DFT results

DFT-LDA gives TiW (Cmmm, orthorhombic) an average volume per atom of 15.2 Å³ per atom.
DFT (PBEsol) gives VMoN₂ (P-6m2, hexagonal) an E_f of -0.87 eV per atom.
SCAN predicts that a sheet of NbSe2 (P63/mmc) (2 layers) has a work function φ of 5.66 eV. Experiment gives NbSe2 (P63/mmc) a work function of 5.9 eV.
DFT (PBEsol) predicts that ordered Zr₀.₂Ti₀.₈N (Immm, orthorhombic) has an average volume per atom of 9.8 Å³ per atom.
DFT (PBEsol) gives a v_{O}[0] center in FeOF (iron(III) oxyfluoride) (Pmn2₁, orthorhombic) (24-atom cell, from the pure elements) (remark: doubtful) a ΔEf of 3.59 eV.
r2SCAN+SOC predicts that the (001) surface of Ti6GaAl5 (C2/m) (11.8 Å film) (remark: doubtful: it includes the strain energy of another functional's geometry) has a surface energy σ of 1.80 J/m2.
HSE06@PBE predicts that the (100) surface of ZnSnO3 (C2/m) (6.3 Å film) has an electron affinity of 5.39 eV.
DFT (PBE) predicts that a (001) film of SrTe (about 13 Å thick, with Sn for the outermost Sr) has an electron affinity of 4.05 eV.
HSE06@PBE predicts that Li4NaF5 (I4/mmm) has a calculated maximum gap around the Fermi energy of 10.17 eV and a calculated HOMO-LUMO gap of 10.17 eV.
DFT (PBEsol) predicts that ordered ZnTe₀.₇₅Se₀.₂₅ (P-43m, cubic) has an average volume per atom of 26.5 Å³ per atom.
r2SCAN+D4 predicts that ordered Mg₀.₂Zn₀.₈O(100) surface (C2/m, monoclinic) (8.7 Å film) has a surface energy σ of 2.48 J/m2.
DFT (PBE) predicts that CaZrSb₂ (R-3m, rhombohedral) has an average volume per atom of 28.3 Å³ per atom.
SCAN gives a neutral Al vacancy (site 2 of 6) in GaAl6As5Sb2 (Cm) (42-atom cell) (remark: doubtful: the moment doesn't fit the electron count, so bands are partly filled on this k-mesh) a total spin magnetic moment of the cell of 0.602 μ_B and a maximum local spin moment of 0.170 μ_B.
DFT (PBE) predicts that a Ru_{Ta}[0] center in TiTaRu₂ (P4/mmm, tetragonal) (32-atom cell, from the pure elements) (remark: doubtful: it includes the strain energy of another functional's geometry) has a ΔEf of 0.12 eV.
DFT (PBE) gives monoclinic gallium sesquioxide(100) surface (17.9 Å film) an electron affinity of 4.77 eV. Experimentally, it has an electron affinity of 4 eV (single crystal, (100) face, photoemission spectroscopy).
r2SCAN+rVV10 gives a Ta_{Ti} center in TiPtSe₄ (P-3m1, trigonal) (1 in 4) (remark: doubtful: it includes the strain energy of another functional's geometry) a substitution energy E_sub of 1.16 eV.
RPBE predicts that the (100) surface of BaCa2As2 (Cmc21) (9.3 Å film) has an ionization energy of 2.94 eV.
PBEsol+D3 gives Ga2Te3 (Cc) a calculated energy gap of 0.67 eV. Measurements on Ga2Te3 (F-43m) find a band gap of 1.1 eV (298 K).
GW (G0W0 from PBE) predicts that Sb₂S₃ (diantimony trisulfide) (C2/m, monoclinic) has a calculated energy gap of 1.62 eV. Experimentally, Sb2S3 (orthorhombic) has a band gap of 1.7 eV (0 K, approximate).
DFT-LDA predicts that a N_{O} center (site 4 of 6) in SbTiNbO₆ (P-1, triclinic) (8.33% N) has a total spin magnetic moment of the cell of 1 μ_B and a maximum local spin moment of 0.682 μ_B.
SevenNet-l3i5 (machine-learned potential) predicts that NiRu (P4/mmm) has an E_f of 0.16 eV per atom.
DFT (PBEsol) gives B2 ZrRu an average volume per atom of 16.9 Å³ per atom. Measurements on it find a volume of 17.21 Å³/atom (diffraction).
DFT (PBE) predicts that a C_{P} center in Ga₂NP (R3m, rhombohedral) (1 in 7) has a density of states within about 0.4 eV of the Fermi energy of 0.108 states/eV per atom.
PBE0@PBE gives sphalerite-type cadmium(II) selenide a calculated energy gap of 2.01 eV. Measurements on it find a band gap of 1.7 eV (zincblende, 300 K).